Computed values

Cs2SnICl3 (Cmc2_1) by r2SCAN+rVV10 → volume 39.7 Å³ per atom
CsCl-type ScIr by DFT (r2SCAN) → volume 16.6 Å³ per atom [measured: volume = 16.48 Å³/atom (diffraction)]
RhZnAl (I4mm) by DFT (r2SCAN) → volume 13.7 Å³ per atom
Rh3PtGaSi3 (R3) by DFT (PBE) → volume 13.8 Å³ per atom
In2MoS2 (P-3m1) by r2SCAN+rVV10 → volume 21.1 Å³ per atom
Ta4Mo2ZnSn (Pmmm) by DFT (r2SCAN) → volume 17.2 Å³ per atom
LiSrCo4P4 (P4/mmm) by DFT (r2SCAN) → volume 14.3 Å³ per atom
LiThSb (P4/nmm) by DFT (r2SCAN) → volume 25.3 Å³ per atom
KMnInAs2 (P3m1) by DFT (r2SCAN) → volume 26.6 Å³ per atom
C14 ErMg2 by DFT (r2SCAN) → volume 25.2 Å³ per atom [measured: volume = 25.20 Å³/atom (diffraction)]
TiSCl (Pmmn) by rev-vdW-DF2 → volume 19.4 Å³ per atom
defect chalcopyrite zinc gallium telluride by DFT (r2SCAN) → volume 30.8 Å³ per atom